Relaxed structures from a DFT study of Rh on Li's site in LiNbO3 (R3c)

They can include metastable forms and reference structures, such as a clean host or a free molecule. Learned potentials proposed many of the starting structures, and made any amorphous part.

A periodic cell (Li15Nb16O48Rh, charge +2), relaxed in r2SCAN with forces of up to 0.70 eV/Å left:
80
Lattice="-5.1376 -8.8986 0 -10.2753 0 0 -5.1376 -2.9662 -9.2559" pbc="T T T"
Li -12.813 -7.382 -9.254
Li -10.261 -3.004 -9.254
Li -7.747 -7.399 -9.249
Rh -5.137 -2.96 -9.03
Nb -17.883 -10.353 -8.583
Nb -12.902 -10.31 -8.58
Nb -15.438 -6.021 -8.582
Nb -10.272 -5.929 -8.547
O -14.508 -10.558 -7.667
O -9.415 -10.552 -7.721
O -17.295 -8.849 -7.66
O -12.16 -8.845 -7.671
O -14.432 -7.287 -7.661
O -9.268 -7.289 -7.677
O -11.957 -6.132 -7.683
O -6.812 -6.111 -7.68
O -14.701 -4.365 -7.716
O -9.602 -4.38 -7.677
O -6.706 -2.883 -7.713
O -11.851 -2.839 -7.674
Li -10.276 -8.876 -6.955
Li -12.814 -4.456 -6.957
Li -7.724 -4.468 -6.955
Li -15.409 -8.9 -6.856
Nb -12.836 -7.395 -6.219
Nb -7.723 -7.416 -6.218
Nb -10.264 -2.977 -6.219
Nb -5.136 -2.963 -6.141
O -16.081 -10.326 -5.37
O -13.842 -8.762 -5.369
O -8.722 -8.785 -5.371
O -16.318 -7.601 -5.361
O -13.523 -5.85 -5.368
O -8.388 -5.864 -5.353
O -11.272 -4.333 -5.353
O -8.583 -3.158 -5.362
O -10.99 -10.329 -5.334
O -11.163 -7.593 -5.346
O -6.1 -4.353 -5.326
O -13.726 -3.106 -5.327
Li -10.272 -5.929 -4.661
Li -12.885 -10.374 -4.628
Li -17.953 -10.343 -4.628
Li -15.391 -5.97 -4.625
Nb -15.408 -8.895 -3.922
Nb -10.295 -8.885 -3.918
Nb -7.701 -4.47 -3.919
Nb -12.819 -4.432 -3.918
O -6.822 -9.093 -3.069
O -14.732 -7.344 -3.062
O -9.271 -1.364 -3.063
O -11.956 -9.065 -3.021
O -9.595 -7.352 -3.033
O -11.845 -5.808 -3.032
O -6.731 -5.82 -3.01
O -9.385 -4.638 -3.034
O -4.234 -4.629 -3.043
O -12.142 -2.914 -3.015
O -7.024 -2.916 -3.04
O -4.154 -1.355 -3.039
Li -7.689 -7.448 -2.35
Li -10.254 -2.943 -2.354
Li -12.873 -7.41 -2.35
Li -5.136 -2.964 -2.305
Nb -10.272 -5.928 -1.658
Nb -5.097 -5.893 -1.639
Nb -7.698 -1.532 -1.639
Nb -2.618 -1.462 -1.638
O -8.392 -8.817 -0.758
O -8.719 -2.857 -0.755
O -13.594 -8.87 -0.721
O -11.273 -7.304 -0.739
O -6.071 -7.336 -0.727
O -13.72 -6.117 -0.747
O -8.593 -6.106 -0.729
O -10.965 -4.385 -0.735
O -5.816 -4.396 -0.732
O -3.563 -2.835 -0.736
O -6.044 -1.663 -0.727
O -11.163 -1.587 -0.72

A periodic cell (Li15Nb16O48Rh, charge +4, atomic moments summing to 1.9 μB), relaxed in r2SCAN with forces of up to 0.25 eV/Å left:
80
Lattice="-5.1376 -8.8986 0 -10.2753 0 0 -5.1376 -2.9662 -9.2559" pbc="T T T"
Li -12.79 -7.363 -9.245
Li -7.78 -7.391 -9.249
Li -10.261 -3.035 -9.249
Rh -5.12 -2.973 -9.058
Nb -17.823 -10.326 -8.58
Nb -12.942 -10.268 -8.587
Nb -15.462 -6.092 -8.593
Nb -10.275 -5.93 -8.524
O -9.412 -10.614 -7.758
O -14.766 -4.332 -7.766
O -6.637 -2.854 -7.768
O -12.158 -8.843 -7.66
O -9.26 -7.289 -7.671
O -11.963 -6.135 -7.677
O -6.82 -6.099 -7.672
O -9.609 -4.375 -7.67
O -11.857 -2.845 -7.67
O -14.512 -10.55 -7.649
O -17.277 -8.835 -7.64
O -14.434 -7.298 -7.642
Li -10.276 -8.877 -6.986
Li -12.819 -4.46 -6.984
Li -7.729 -4.459 -6.99
Li -15.404 -8.898 -6.804
Nb -12.839 -7.385 -6.205
Nb -7.728 -7.42 -6.206
Nb -10.259 -2.978 -6.208
Nb -5.132 -2.956 -6.106
O -16.075 -10.329 -5.362
O -13.845 -8.752 -5.36
O -8.731 -8.784 -5.365
O -16.327 -7.607 -5.352
O -13.521 -5.838 -5.36
O -8.575 -3.162 -5.36
O -11 -10.321 -5.328
O -11.164 -7.586 -5.323
O -8.394 -5.859 -5.334
O -6.092 -4.355 -5.321
O -11.267 -4.336 -5.33
O -13.718 -3.098 -5.321
Li -12.909 -10.372 -4.668
Li -17.944 -10.321 -4.657
Li -15.378 -5.987 -4.659
Li -10.275 -5.931 -4.691
Nb -15.41 -8.896 -3.914
Nb -10.325 -8.86 -3.927
Nb -7.716 -4.514 -3.939
Nb -12.783 -4.42 -3.928
O -6.823 -9.1 -3.062
O -14.736 -7.343 -3.058
O -9.265 -1.369 -3.06
O -11.959 -9.049 -2.99
O -9.586 -7.349 -3.021
O -11.841 -5.808 -3.016
O -6.735 -5.82 -2.99
O -9.38 -4.632 -3.014
O -4.224 -4.624 -3.025
O -12.139 -2.915 -2.989
O -7.009 -2.924 -3.041
O -4.169 -1.348 -3.03
Li -7.685 -7.456 -2.378
Li -12.877 -7.398 -2.386
Li -10.252 -2.937 -2.375
Li -5.127 -2.967 -2.302
Nb -10.269 -5.938 -1.685
Nb -5.06 -5.846 -1.678
Nb -7.664 -1.616 -1.705
Nb -2.686 -1.45 -1.676
O -13.715 -8.876 -0.712
O -8.373 -8.817 -0.727
O -6.008 -7.42 -0.723
O -11.273 -7.317 -0.737
O -13.728 -6.145 -0.724
O -8.579 -6.101 -0.73
O -10.975 -4.386 -0.736
O -5.807 -4.407 -0.72
O -8.722 -2.83 -0.724
O -3.569 -2.82 -0.727
O -6.06 -1.668 -0.717
O -11.134 -1.522 -0.706

A periodic cell (Li15Nb16O48Rh), relaxed in r2SCAN with forces of up to 0.27 eV/Å left:
80
Lattice="-5.1376 -8.8986 0 -10.2753 0 0 -5.1376 -2.9662 -9.2559" pbc="T T T"
Li -15.39 -11.844 -9.246
Li -12.877 -7.421 -9.236
Li -7.68 -7.378 -9.239
Rh -5.229 -3.045 -8.982
Nb -17.929 -10.352 -8.598
Nb -12.765 -10.407 -8.617
Nb -10.26 -5.951 -8.557
Nb -15.369 -5.809 -8.502
O -14.49 -10.608 -7.704
O -9.448 -10.569 -7.725
O -17.305 -8.857 -7.663
O -12.116 -8.926 -7.668
O -14.364 -7.325 -7.693
O -9.252 -7.299 -7.684
O -11.916 -6.159 -7.66
O -6.783 -6.105 -7.665
O -9.605 -4.404 -7.672
O -11.876 -2.838 -7.673
O -6.786 -2.993 -7.628
O -14.531 -4.727 -7.181
Li -15.366 -8.902 -6.993
Li -10.271 -8.903 -6.906
Li -12.669 -4.497 -6.868
Li -7.758 -4.508 -6.896
Nb -12.895 -7.437 -6.269
Nb -10.247 -2.919 -6.272
Nb -7.693 -7.402 -6.23
Nb -5.076 -3.035 -6.212
O -16.096 -10.308 -5.379
O -13.839 -8.825 -5.369
O -8.679 -8.771 -5.361
O -11.152 -7.651 -5.385
O -16.294 -7.581 -5.362
O -8.406 -5.865 -5.368
O -11.264 -4.311 -5.376
O -10.926 -10.369 -5.336
O -13.438 -5.96 -5.253
O -6.149 -4.315 -5.295
O -13.691 -3.086 -5.287
O -8.605 -3.14 -5.345
Li -15.389 -5.918 -4.674
Li -7.684 -1.497 -4.651
Li -7.689 -10.333 -4.638
Li -10.298 -5.954 -4.649
Nb -10.311 -8.869 -3.964
Nb -15.393 -8.897 -3.925
Nb -12.784 -4.413 -3.929
Nb -7.722 -4.439 -3.931
O -6.81 -9.082 -3.066
O -14.72 -7.35 -3.055
O -6.72 -5.796 -3.102
O -4.231 -4.593 -3.084
O -4.143 -1.356 -3.051
O -11.97 -9.077 -3.024
O -9.61 -7.368 -3.047
O -11.847 -5.798 -3.027
O -9.399 -4.642 -3.016
O -12.102 -2.91 -2.999
O -7.052 -2.906 -3.012
O -9.297 -1.367 -3.032
Li -12.845 -7.368 -2.37
Li -7.704 -7.395 -2.363
Li -10.258 -2.962 -2.262
Li -5.147 -2.951 -2.345
Nb -5.122 -5.848 -1.686
Nb -2.643 -1.47 -1.675
Nb -10.286 -5.886 -1.598
Nb -7.692 -1.494 -1.619
O -6.273 -7.117 -0.89
O -8.415 -8.835 -0.771
O -11.334 -7.321 -0.753
O -5.821 -4.327 -0.768
O -13.651 -8.909 -0.676
O -13.767 -6.125 -0.726
O -8.668 -6.116 -0.669
O -10.958 -4.398 -0.69
O -8.712 -2.838 -0.715
O -3.552 -2.847 -0.744
O -11.187 -1.654 -0.718
O -6.042 -1.623 -0.709

A periodic cell (Li15Nb16O48Rh, atomic moments summing to 2 μB), relaxed in r2SCAN with forces of up to 0.17 eV/Å left:
80
Lattice="-5.1376 -8.8986 0 -10.2753 0 0 -5.1376 -2.9662 -9.2559" pbc="T T T"
Li -15.408 -11.857 -9.248
Li -12.852 -7.415 -9.249
Li -7.695 -7.403 -9.247
Rh -5.157 -2.976 -8.995
Nb -17.981 -10.362 -8.551
Nb -12.827 -10.407 -8.563
Nb -15.388 -5.925 -8.557
Nb -10.266 -5.934 -8.562
O -14.526 -10.58 -7.685
O -12.141 -8.886 -7.665
O -17.272 -8.832 -7.672
O -14.406 -7.311 -7.687
O -9.261 -7.286 -7.677
O -11.943 -6.147 -7.681
O -6.792 -6.092 -7.674
O -9.606 -4.399 -7.668
O -11.876 -2.844 -7.669
O -9.361 -10.444 -7.56
O -14.619 -4.468 -7.55
O -6.836 -2.916 -7.543
Li -15.392 -8.904 -6.96
Li -10.281 -8.841 -6.897
Li -12.755 -4.475 -6.918
Li -7.754 -4.505 -6.892
Nb -12.854 -7.423 -6.25
Nb -10.271 -2.945 -6.252
Nb -7.688 -7.42 -6.245
Nb -5.134 -2.971 -6.178
O -16.103 -10.322 -5.364
O -13.845 -8.793 -5.375
O -8.694 -8.762 -5.355
O -16.297 -7.589 -5.352
O -11.164 -7.603 -5.365
O -13.514 -5.895 -5.352
O -8.381 -5.869 -5.371
O -11.278 -4.334 -5.379
O -10.978 -10.333 -5.319
O -6.108 -4.345 -5.306
O -8.618 -3.156 -5.342
O -13.738 -3.123 -5.298
Li -10.274 -5.93 -4.65
Li -7.701 -10.355 -4.64
Li -15.393 -5.94 -4.631
Li -7.721 -1.49 -4.639
Nb -15.405 -8.898 -3.922
Nb -10.278 -8.881 -3.929
Nb -7.712 -4.465 -3.919
Nb -12.81 -4.448 -3.932
O -6.817 -9.088 -3.062
O -4.233 -4.64 -3.055
O -9.277 -1.372 -3.054
O -4.152 -1.367 -3.058
O -11.949 -9.07 -3.046
O -14.715 -7.364 -3.049
O -9.584 -7.359 -3.038
O -11.845 -5.822 -3.039
O -6.728 -5.824 -3.042
O -9.389 -4.637 -3.039
O -12.138 -2.928 -3.037
O -7.014 -2.922 -3.043
Li -12.831 -7.406 -2.321
Li -7.694 -7.428 -2.32
Li -10.261 -2.965 -2.312
Li -5.132 -2.978 -2.335
Nb -10.271 -5.933 -1.596
Nb -5.122 -5.895 -1.644
Nb -7.679 -1.502 -1.638
Nb -2.609 -1.492 -1.649
O -13.477 -8.845 -0.764
O -6.161 -7.26 -0.795
O -11.201 -1.72 -0.777
O -8.392 -8.843 -0.737
O -11.267 -7.294 -0.72
O -13.737 -6.119 -0.718
O -8.612 -6.115 -0.702
O -10.955 -4.407 -0.709
O -5.829 -4.387 -0.738
O -3.575 -2.864 -0.746
O -8.71 -2.846 -0.737
O -6.022 -1.663 -0.724

A periodic cell (Li15Nb16O48Rh, charge -2), relaxed in r2SCAN with forces of up to 0.27 eV/Å left:
80
Lattice="-5.1376 -8.8986 0 -10.2753 0 0 -5.1376 -2.9662 -9.2559" pbc="T T T"
Li -15.505 -11.842 -9.189
Li -12.799 -7.464 -9.205
Li -17.91 -7.369 -9.207
Nb -18.205 -10.387 -8.705
Nb -12.845 -10.42 -8.517
Nb -10.267 -5.982 -8.533
Nb -15.391 -5.876 -8.53
O -14.561 -10.538 -7.653
O -17.333 -8.822 -7.657
O -11.964 -6.137 -7.686
O -6.791 -6.091 -7.651
O -9.641 -4.405 -7.669
O -11.896 -2.751 -7.663
O -12.169 -8.871 -7.622
O -14.442 -7.273 -7.632
O -9.296 -7.295 -7.597
O -14.683 -4.381 -7.623
O -9.404 -10.448 -7.49
O -6.792 -2.856 -7.521
Li -15.432 -8.907 -6.933
Li -7.777 -4.474 -6.911
Li -12.807 -4.423 -6.941
Li -10.314 -8.849 -6.836
Nb -7.631 -7.532 -6.267
Nb -10.349 -2.892 -6.264
Nb -12.872 -7.419 -6.214
Nb -5.145 -2.944 -6.224
O -8.367 -5.903 -5.362
O -13.508 -5.844 -5.384
O -11.288 -4.314 -5.384
O -6.092 -4.347 -5.351
O -8.639 -3.181 -5.365
O -16.063 -10.304 -5.26
O -10.975 -10.329 -5.289
O -13.827 -8.768 -5.308
O -8.691 -8.778 -5.3
O -16.297 -7.625 -5.284
O -11.171 -7.598 -5.333
O -13.74 -3.117 -5.31
Li -7.755 -1.523 -4.682
Li -17.945 -10.359 -4.581
Li -15.384 -5.928 -4.618
Li -10.295 -5.924 -4.64
Nb -7.731 -4.54 -4.015
Nb -10.263 -8.893 -3.895
Nb -12.829 -4.417 -3.93
Nb -15.358 -8.845 -3.722
O -14.526 -7.186 -3.246
O -11.809 -5.788 -3.094
O -6.644 -5.807 -3.094
O -6.961 -2.965 -3.085
O -9.227 -1.44 -3.082
O -11.939 -9.084 -3.036
O -6.868 -9.051 -3.031
O -9.584 -7.356 -3.003
O -9.345 -4.642 -3.022
O -4.203 -4.603 -3.023
O -12.143 -2.888 -3.025
O -4.152 -1.372 -3.001
Li -12.715 -7.387 -2.409
Li -7.72 -7.361 -2.424
Li -10.282 -2.996 -2.301
Li -5.091 -3.044 -2.287
Nb -7.604 -1.671 -1.707
Nb -5.052 -6.014 -1.642
Nb -10.312 -5.903 -1.558
Nb -2.591 -1.474 -1.58
O -6.564 -7.13 -0.87
Rh -15.261 -8.376 -0.785
O -11.286 -7.293 -0.755
O -13.562 -5.927 -0.755
O -5.978 -1.726 -0.757
O -13.326 -8.973 -0.745
O -5.752 -4.461 -0.674
O -10.974 -4.318 -0.734
O -8.683 -2.881 -0.72
O -3.518 -2.861 -0.689
O -11.157 -1.635 -0.725
O -8.463 -8.901 -0.641
O -8.741 -6.029 -0.577

A periodic cell (Li15Nb16O48Rh, charge -1, atomic moments summing to 1 μB), relaxed in r2SCAN with forces of up to 0.22 eV/Å left:
80
Lattice="-5.1376 -8.8986 0 -10.2753 0 0 -5.1376 -2.9662 -9.2559" pbc="T T T"
Li -15.483 -11.847 -9.239
Li -12.833 -7.459 -9.206
Li -17.897 -7.335 -9.223
Nb -18.076 -10.355 -8.661
Nb -12.858 -10.411 -8.511
Nb -10.274 -5.955 -8.538
Nb -15.389 -5.882 -8.543
O -14.574 -10.535 -7.66
O -17.317 -8.814 -7.652
O -14.425 -7.272 -7.656
O -11.96 -6.111 -7.657
O -6.796 -6.101 -7.671
O -9.625 -4.387 -7.665
O -11.892 -2.772 -7.666
O -9.444 -10.481 -7.584
O -12.172 -8.862 -7.634
O -9.299 -7.282 -7.611
O -14.69 -4.387 -7.626
O -6.836 -2.863 -7.508
Li -15.428 -8.893 -6.991
Li -10.311 -8.866 -6.86
Li -7.751 -4.488 -6.901
Li -12.826 -4.405 -6.95
Nb -7.664 -7.481 -6.265
Nb -10.31 -2.938 -6.268
Nb -12.858 -7.408 -6.227
Nb -5.158 -2.953 -6.246
O -8.374 -5.883 -5.37
O -11.307 -4.325 -5.389
O -6.124 -4.343 -5.357
O -16.119 -10.321 -5.323
O -10.948 -10.319 -5.318
O -13.837 -8.79 -5.349
O -8.685 -8.776 -5.326
O -16.289 -7.589 -5.323
O -11.174 -7.594 -5.341
O -13.551 -5.896 -5.332
O -8.651 -3.154 -5.343
O -13.761 -3.145 -5.321
Li -7.698 -1.511 -4.677
Li -10.288 -5.926 -4.63
Li -5.147 -5.907 -4.596
Li -2.586 -1.498 -4.594
Nb -7.709 -4.528 -3.974
Nb -15.401 -8.927 -3.92
Nb -10.251 -8.889 -3.907
Nb -12.829 -4.434 -3.934
O -11.935 -9.1 -3.064
O -11.831 -5.811 -3.093
O -6.662 -5.801 -3.066
O -6.96 -2.951 -3.092
O -6.805 -9.064 -3.019
O -14.675 -7.419 -3.004
O -9.579 -7.35 -3.021
O -4.229 -4.671 -3.037
O -9.367 -4.631 -3.043
O -12.162 -2.907 -3.026
O -9.268 -1.399 -3.042
O -4.129 -1.364 -3.026
Li -12.734 -7.436 -2.394
Li -7.705 -7.379 -2.352
Li -10.283 -2.987 -2.298
Li -5.078 -3.01 -2.324
Nb -7.613 -1.645 -1.702
Nb -5.041 -5.952 -1.575
Nb -10.296 -5.891 -1.589
Nb -2.575 -1.47 -1.577
O -6.49 -7.126 -0.822
O -13.558 -5.893 -0.753
O -5.967 -1.725 -0.763
O -13.26 -8.956 -0.732
O -8.441 -8.87 -0.674
O -11.268 -7.276 -0.745
O -5.79 -4.433 -0.661
O -10.959 -4.318 -0.748
O -8.681 -2.873 -0.725
O -3.531 -2.849 -0.696
O -11.16 -1.627 -0.719
O -8.718 -6.048 -0.619
Rh -15.155 -8.301 -0.48

A periodic cell (Li15Nb16O48Rh, charge +1, atomic moments summing to 1 μB), relaxed in r2SCAN with forces of up to 0.28 eV/Å left:
80
Lattice="-5.1376 -8.8986 0 -10.2753 0 0 -5.1376 -2.9662 -9.2559" pbc="T T T"
Li -12.837 -7.406 -9.248
Li -7.715 -7.4 -9.247
Li -10.255 -2.975 -9.244
Rh -5.159 -2.983 -9.006
Nb -17.911 -10.352 -8.583
Nb -12.841 -10.372 -8.58
Nb -10.266 -5.941 -8.553
Nb -15.391 -5.968 -8.534
O -14.501 -10.582 -7.687
O -9.418 -10.547 -7.694
O -17.291 -8.851 -7.653
O -12.14 -8.883 -7.664
O -14.41 -7.333 -7.678
O -9.265 -7.295 -7.674
O -11.947 -6.15 -7.678
O -6.801 -6.112 -7.671
O -9.602 -4.397 -7.672
O -11.859 -2.844 -7.67
O -6.749 -2.93 -7.646
O -14.644 -4.484 -7.547
Li -15.389 -8.917 -6.916
Li -10.271 -8.878 -6.929
Li -12.759 -4.476 -6.925
Li -7.737 -4.491 -6.922
Nb -12.843 -7.414 -6.231
Nb -7.706 -7.414 -6.224
Nb -10.264 -2.962 -6.241
Nb -5.115 -2.979 -6.151
O -16.085 -10.325 -5.369
O -13.841 -8.784 -5.369
O -8.71 -8.778 -5.363
O -16.31 -7.593 -5.352
O -11.164 -7.606 -5.351
O -8.391 -5.865 -5.361
O -11.272 -4.332 -5.367
O -8.592 -3.156 -5.357
O -10.976 -10.339 -5.327
O -13.508 -5.881 -5.349
O -6.106 -4.343 -5.304
O -13.717 -3.1 -5.3
Li -10.28 -5.931 -4.653
Li -17.956 -10.339 -4.635
Li -15.391 -5.949 -4.628
Li -7.729 -1.485 -4.634
Nb -15.403 -8.896 -3.92
Nb -10.285 -8.881 -3.916
Nb -7.713 -4.46 -3.921
Nb -12.808 -4.438 -3.918
O -6.817 -9.094 -3.068
O -14.722 -7.351 -3.058
O -4.23 -4.625 -3.056
O -9.274 -1.367 -3.053
O -11.955 -9.066 -3.014
O -9.589 -7.361 -3.031
O -11.844 -5.818 -3.037
O -6.729 -5.812 -3.045
O -9.394 -4.638 -3.03
O -12.13 -2.924 -3.006
O -7.03 -2.917 -3.026
O -4.151 -1.362 -3.042
Li -12.852 -7.388 -2.353
Li -7.682 -7.428 -2.339
Li -5.137 -2.972 -2.322
Li -10.254 -2.945 -2.309
Nb -10.27 -5.915 -1.619
Nb -5.121 -5.89 -1.648
Nb -7.69 -1.515 -1.628
Nb -2.608 -1.478 -1.64
O -8.396 -8.833 -0.754
O -6.168 -7.251 -0.806
O -13.598 -8.888 -0.699
O -11.285 -7.31 -0.736
O -13.735 -6.132 -0.726
O -8.62 -6.11 -0.703
O -10.964 -4.399 -0.713
O -5.817 -4.373 -0.74
O -8.716 -2.85 -0.736
O -3.563 -2.848 -0.736
O -6.039 -1.652 -0.715
O -11.172 -1.627 -0.729

A periodic cell (Li15Nb16O48Rh, charge +3, atomic moments summing to 1 μB), relaxed in r2SCAN with forces of up to 0.11 eV/Å left:
80
Lattice="-5.1376 -8.8986 0 -10.2753 0 0 -5.1376 -2.9662 -9.2559" pbc="T T T"
Li -7.752 -7.391 -9.236
Rh -5.154 -2.934 -9.051
Nb -17.823 -10.356 -8.605
Nb -12.932 -10.29 -8.578
Nb -15.442 -6.051 -8.587
Nb -10.272 -5.927 -8.537
O -9.415 -10.611 -7.774
O -14.737 -4.328 -7.771
O -14.524 -10.545 -7.659
O -17.292 -8.851 -7.656
O -12.154 -8.843 -7.671
O -14.429 -7.291 -7.65
O -9.263 -7.288 -7.676
O -11.955 -6.132 -7.681
O -6.811 -6.116 -7.676
O -9.6 -4.374 -7.678
O -6.689 -2.852 -7.727
O -11.846 -2.847 -7.667
Li -10.267 -8.884 -6.97
Li -12.821 -4.46 -6.979
Li -7.718 -4.466 -6.978
Li -15.413 -8.893 -6.833
Nb -12.827 -7.393 -6.212
Nb -7.727 -7.415 -6.214
Nb -10.254 -2.978 -6.213
Nb -5.142 -2.972 -6.13
O -16.073 -10.333 -5.364
O -13.836 -8.76 -5.368
O -8.725 -8.793 -5.376
O -16.32 -7.61 -5.361
O -13.519 -5.845 -5.369
O -8.572 -3.16 -5.364
O -10.985 -10.33 -5.34
O -11.156 -7.589 -5.337
O -8.384 -5.865 -5.342
O -6.097 -4.367 -5.326
O -11.264 -4.34 -5.341
O -13.722 -3.108 -5.346
Li -15.384 -5.985 -4.651
Li -10.259 -5.933 -4.674
Li -12.882 -10.373 -4.631
Li -17.948 -10.337 -4.645
Nb -15.403 -8.893 -3.922
Nb -10.295 -8.874 -3.925
Nb -7.695 -4.478 -3.919
Nb -12.785 -4.429 -3.937
O -6.814 -9.093 -3.065
O -14.732 -7.338 -3.065
O -9.265 -1.361 -3.06
O -11.941 -9.073 -3.024
O -9.588 -7.345 -3.029
O -11.851 -5.809 -3.02
O -6.73 -5.82 -2.994
O -9.387 -4.632 -3.032
O -4.231 -4.612 -3.05
O -12.139 -2.914 -3.012
O -7.021 -2.918 -3.042
O -4.145 -1.348 -3.031
Li -7.686 -7.449 -2.369
Li -10.246 -2.936 -2.368
Li -12.88 -7.439 -2.337
Li -5.14 -2.942 -2.304
Nb -10.259 -5.916 -1.681
Nb -5.048 -5.837 -1.684
Nb -2.632 -1.46 -1.653
Nb -7.695 -1.541 -1.644
O -13.601 -8.846 -0.75
O -8.366 -8.809 -0.749
O -6.018 -7.379 -0.718
O -11.252 -7.309 -0.743
O -13.724 -6.117 -0.73
O -8.582 -6.097 -0.731
O -10.967 -4.372 -0.74
O -5.805 -4.402 -0.727
O -8.715 -2.85 -0.743
O -3.555 -2.825 -0.732
O -6.043 -1.672 -0.728
O -11.134 -1.536 -0.708
Li -7.66 -4.404 -0.002
Li -5.11 -0.059 -0.012

A periodic cell (Li15Nb16O48Rh, charge +6, atomic moments summing to 1.9 μB), relaxed in r2SCAN with forces of up to 0.10 eV/Å left:
80
Lattice="-5.1376 -8.8986 0 -10.2753 0 0 -5.1376 -2.9662 -9.2559" pbc="T T T"
Li -7.788 -7.377 -9.251
Li -12.775 -7.367 -9.241
Rh -5.127 -2.97 -9.061
Nb -17.814 -10.297 -8.583
Nb -12.989 -10.272 -8.568
Nb -15.449 -6.125 -8.581
Nb -10.275 -5.93 -8.515
O -9.409 -10.638 -7.767
O -14.786 -4.322 -7.776
O -6.629 -2.832 -7.769
O -12.15 -8.86 -7.655
O -9.249 -7.285 -7.667
O -11.966 -6.148 -7.674
O -6.811 -6.081 -7.663
O -9.621 -4.363 -7.666
O -11.878 -2.841 -7.662
O -14.553 -10.533 -7.637
O -17.262 -8.819 -7.637
O -14.431 -7.327 -7.629
Li -10.281 -8.864 -7.002
Li -12.809 -4.466 -6.999
Li -7.737 -4.468 -7.007
Li -15.41 -8.897 -6.781
Nb -12.848 -7.383 -6.205
Nb -7.731 -7.426 -6.208
Nb -10.257 -2.977 -6.209
Nb -5.134 -2.952 -6.088
O -16.074 -10.331 -5.351
O -8.731 -8.777 -5.352
O -8.579 -3.163 -5.353
O -11.004 -10.316 -5.319
O -13.847 -8.749 -5.348
O -16.328 -7.616 -5.341
O -11.162 -7.586 -5.321
O -8.393 -5.857 -5.331
O -13.516 -5.838 -5.345
O -6.09 -4.355 -5.308
O -11.266 -4.343 -5.329
O -13.718 -3.091 -5.312
Li -12.917 -10.375 -4.712
Li -17.945 -10.311 -4.699
Li -15.377 -5.993 -4.712
Li -10.273 -5.935 -4.718
Nb -7.72 -4.55 -3.951
Nb -15.411 -8.909 -3.908
Nb -10.355 -8.832 -3.947
Nb -12.74 -4.413 -3.95
O -6.822 -9.092 -3.052
O -11.965 -9.042 -2.967
O -14.735 -7.343 -3.042
O -9.594 -7.349 -3.018
O -11.843 -5.801 -3.007
O -6.73 -5.834 -2.968
O -9.371 -4.636 -3.005
O -4.213 -4.592 -3.024
O -12.126 -2.907 -2.976
O -6.999 -2.942 -3.033
O -9.268 -1.376 -3.046
O -4.186 -1.346 -3.019
Li -7.708 -7.456 -2.408
Li -12.869 -7.385 -2.404
Li -10.241 -2.954 -2.401
Li -5.128 -2.961 -2.293
Nb -10.265 -5.942 -1.689
Nb -5.03 -5.781 -1.741
Nb -7.629 -1.645 -1.745
Nb -2.735 -1.466 -1.729
O -13.755 -8.896 -0.692
O -8.329 -8.827 -0.706
O -5.962 -7.49 -0.704
O -11.28 -7.313 -0.736
O -13.754 -6.172 -0.709
O -8.568 -6.121 -0.733
O -10.964 -4.373 -0.738
O -5.804 -4.417 -0.706
O -8.738 -2.789 -0.693
O -3.567 -2.82 -0.72
O -6.056 -1.678 -0.714
O -11.101 -1.449 -0.697
Li -5.133 -0.084 0.001

A periodic cell (Li15Nb16O48Rh, charge +5, atomic moments summing to 2.8 μB), relaxed in r2SCAN:
80
Lattice="-5.1376 -8.8986 0 -10.2753 0 0 -5.1376 -2.9662 -9.2559" pbc="T T T"
Li -7.782 -7.386 -9.25
Li -10.261 -3.042 -9.252
Li -12.783 -7.362 -9.249
Rh -5.134 -2.965 -9.058
Nb -17.807 -10.319 -8.583
Nb -12.973 -10.263 -8.575
Nb -15.448 -6.107 -8.574
Nb -10.273 -5.931 -8.517
O -9.411 -10.637 -7.769
O -14.773 -4.324 -7.765
O -6.632 -2.836 -7.761
O -12.151 -8.855 -7.657
O -9.256 -7.29 -7.669
O -11.965 -6.144 -7.677
O -6.812 -6.085 -7.668
O -9.611 -4.373 -7.667
O -11.864 -2.845 -7.667
O -14.538 -10.544 -7.643
O -17.27 -8.829 -7.64
O -14.433 -7.322 -7.634
Li -10.274 -8.874 -6.992
Li -12.817 -4.463 -7
Li -7.732 -4.459 -6.998
Li -15.41 -8.902 -6.789
Nb -12.845 -7.385 -6.207
Nb -7.726 -7.427 -6.21
Nb -10.256 -2.977 -6.209
Nb -5.135 -2.963 -6.088
O -16.069 -10.333 -5.354
O -8.733 -8.781 -5.358
O -13.843 -8.75 -5.353
O -13.518 -5.839 -5.355
O -8.576 -3.17 -5.357
O -11.003 -10.321 -5.324
O -16.328 -7.613 -5.347
O -11.162 -7.584 -5.321
O -8.394 -5.864 -5.33
O -6.089 -4.364 -5.308
O -11.267 -4.343 -5.331
O -13.715 -3.093 -5.317
Li -12.916 -10.379 -4.689
Li -17.94 -10.313 -4.684
Li -15.374 -5.996 -4.68
Li -10.273 -5.932 -4.703
Nb -15.409 -8.898 -3.911
Nb -10.349 -8.834 -3.944
Nb -7.721 -4.54 -3.949
Nb -12.751 -4.411 -3.945
O -6.823 -9.097 -3.055
O -9.266 -1.367 -3.051
O -11.963 -9.047 -2.978
O -9.596 -7.351 -3.017
O -14.738 -7.342 -3.048
O -11.845 -5.803 -3.012
O -6.735 -5.83 -2.973
O -9.38 -4.637 -3.012
O -4.215 -4.601 -3.03
O -12.128 -2.91 -2.978
O -7.007 -2.939 -3.037
O -4.184 -1.352 -3.028
Li -7.705 -7.456 -2.399
Li -12.873 -7.391 -2.4
Li -10.24 -2.948 -2.394
Li -5.135 -2.968 -2.298
Nb -10.272 -5.928 -1.682
Nb -5.03 -5.801 -1.726
Nb -7.647 -1.641 -1.727
Nb -2.737 -1.452 -1.726
O -13.74 -8.887 -0.695
O -8.342 -8.82 -0.719
O -5.981 -7.454 -0.689
O -11.274 -7.316 -0.739
O -13.744 -6.162 -0.713
O -8.577 -6.106 -0.731
O -10.97 -4.371 -0.735
O -5.801 -4.415 -0.718
O -8.741 -2.807 -0.713
O -3.562 -2.818 -0.724
O -6.059 -1.675 -0.716
O -11.102 -1.447 -0.69
